r2SCAN predicts that W4Ta3 (R3) has an a-axis length of 11.99 angstrom and a unit cell dimension c of 2.805 angstrom.
PBEsol predicts that Zn3MgS3Se (R3m) has an a-axis length of 3.888 angstrom and a unit cell dimension c of 38.19 angstrom.
r2SCAN gives a Cl-for-O substitution (site 3 of 4) in ordered Zr0.25Hf0.75O2 (P2/m) (1 in 16) an a-axis length of 4.998 angstrom, a lattice parameter b of 3.201 angstrom, a unit cell dimension c of 9.961 angstrom, an average of the 3 shortest interatomic distances from the doping site of 2.514 angstrom and an atomic volume change ΔΩ/Ω_0 of 4.849 %.
PBE predicts that ZrTe (P-6m2) has an a-axis length of 3.795 angstrom and a unit cell dimension c of 3.890 angstrom. Experiment gives it a = 3.764, c = 3.86 Å (295 K, powder X-ray diffraction).
r2SCAN predicts that Al4CuPt (R-3m) has an a-axis length of 4.112 angstrom and a unit cell dimension c of 20.25 angstrom.
PBEsol gives ordered Ga0.875Al0.125P (P3m1) an a-axis length of 3.835 angstrom and a unit cell dimension c of 25.28 angstrom.
rev-vdW-DF2 gives a Co-for-Ti substitution in alpha-TiCl3 (12.5% Co) an a-axis length of 5.921 angstrom, a unit cell dimension c of 17.43 angstrom, an average of the 6 shortest interatomic distances from the doping site of 2.421 angstrom and an atomic volume change ΔΩ/Ω_0 of -1.082 %.
LDA gives a Bi-for-Sn substitution (next to 3 Si and 1 Sn) in ordered Si0.5Sn0.5 (P3m1) (1 in 12) an a-axis length of 4.206 angstrom, a unit cell dimension c of 10.42 angstrom, an average of the 4 shortest interatomic distances from the doping site of 2.750 angstrom and an atomic volume change ΔΩ/Ω_0 of 1.426 %.
LDA predicts that a Cd-for-Li substitution (site 2 of 3) in layered MnLi2O3 (1 in 12) has an a-axis length of 4.892 angstrom, a lattice parameter b of 8.468 angstrom, a unit cell dimension c of 5.069 angstrom, an average of the 6 shortest interatomic distances from the doping site of 2.172 angstrom and an atomic volume change ΔΩ/Ω_0 of 5.501 %.
r2SCAN predicts that CuCaP (P63/mmc) has an a-axis length of 4.011 angstrom, a unit cell dimension c of 7.892 angstrom, a density ρ of 4.066 g/cc, a mean NN distance of 2.558 angstrom and a shortest interatomic distance of 2.316 angstrom. In the lab, it shows a = 4.056, c = 7.805 Å (powder XRD).
r2SCAN predicts that an In-for-Sn substitution in Hf2CSn MAX phase (1 in 8) has an a-axis length of 3.329 angstrom, a unit cell dimension c of 14.41 angstrom, an average of the 12 shortest interatomic distances from the doping site of 3.201 angstrom and an atomic volume change ΔΩ/Ω_0 of 0.126 %.
r2SCAN predicts that MoPO5 (P4/n) has an a-axis length of 6.207 angstrom and a unit cell dimension c of 4.235 angstrom. Experiment gives it a = 6.177, c = 4.293 Å.
r2SCAN gives an Ag-for-Bi substitution in half-Heusler BiPtY (1 in 8) an a-axis length of 6.697 angstrom, an average of the 4 shortest interatomic distances from the doping site of 2.953 angstrom and an atomic volume change ΔΩ/Ω_0 of -0.369 %.
PBE+D3(BJ) gives Cd substituting for Ga in β-GaS (P63/mmc) (under -2.25% of biaxial strain in the (0001) plane, 1 in 16) an a-axis length of 3.506 angstrom, an average of the 4 shortest interatomic distances from the doping site of 2.500 angstrom and an atomic volume change ΔΩ/Ω_0 of -0.839 %.
PBEsol gives cubic Ti2C an a-axis length of 8.548 angstrom. In the lab, it shows a = 8.6 Å (ordered carbon vacancies, 33 at.% C).
PBE predicts that Zn3Cd2MgO6 (C2) has an a-axis length of 10.67 angstrom, a lattice parameter b of 4.787 angstrom, a unit cell dimension c of 6.759 angstrom and a β angle of the conventional unit cell of 108.2 degrees.
r2SCAN predicts that a Bi-for-Ge substitution (site 1 of 3) in PtPdGe (P1) (1 in 9) has an a-axis length of 3.628 angstrom, a lattice parameter b of 6.691 angstrom, a unit cell dimension c of 6.721 angstrom, an average of the 9 shortest interatomic distances from the doping site of 2.804 angstrom and an atomic volume change ΔΩ/Ω_0 of 2.749 %.
PBEsol predicts that NiPdSi4 (R-3m) has an a-axis length of 3.932 angstrom, a unit cell dimension c of 19.48 angstrom, a density ρ of 5.299 g/cc, a mean NN distance of 2.365 angstrom and a shortest interatomic distance of 2.320 angstrom.
PBE gives Pt2YKP2 (Pmm2) an a-axis length of 4.089 angstrom, a lattice parameter b of 4.303 angstrom and a unit cell dimension c of 7.116 angstrom.
PBE+D3(BJ) gives an As-for-S substitution in HfSTe (P3m1) (1 in 9) an a-axis length of 3.731 angstrom, a unit cell dimension c of 6.262 angstrom, an average of the 3 shortest interatomic distances from the doping site of 2.612 angstrom and an atomic volume change ΔΩ/Ω_0 of 0.185 %.
r2SCAN predicts that a Bi-for-Te substitution (site 2 of 2) in ordered MgS0.75Te0.25 (Pm) (1 in 4) has an a-axis length of 9.822 angstrom, a lattice parameter b of 4.076 angstrom, a unit cell dimension c of 10.06 angstrom, an average of the 4 shortest interatomic distances from the doping site of 2.839 angstrom and an atomic volume change ΔΩ/Ω_0 of 0.263 %.
PBEsol predicts that a Zr-for-Ti substitution (site 2 of 3) in Ti3TaSi3Ge (Pmm2) (under -1.2% of biaxial strain in the (001) plane (on the ordered crystal's own axes), 8.33% Zr) has an a-axis length of 3.533 angstrom, a lattice parameter b of 4.367 angstrom, a unit cell dimension c of 7.662 angstrom, an average of the 12 shortest interatomic distances from the doping site of 2.825 angstrom and an atomic volume change ΔΩ/Ω_0 of 0.716 %.
PBE predicts that Co substituting for Ag in Ag (Fm-3m) (1 in 27) has an a-axis length of 4.128 angstrom, an average of the 12 shortest interatomic distances from the doping site of 2.880 angstrom and an atomic volume change ΔΩ/Ω_0 of -1.272 %.
PBE+D3(BJ) gives GaTlGe2Te2 (R3m) an a-axis length of 4.161 angstrom and a unit cell dimension c of 35.37 angstrom.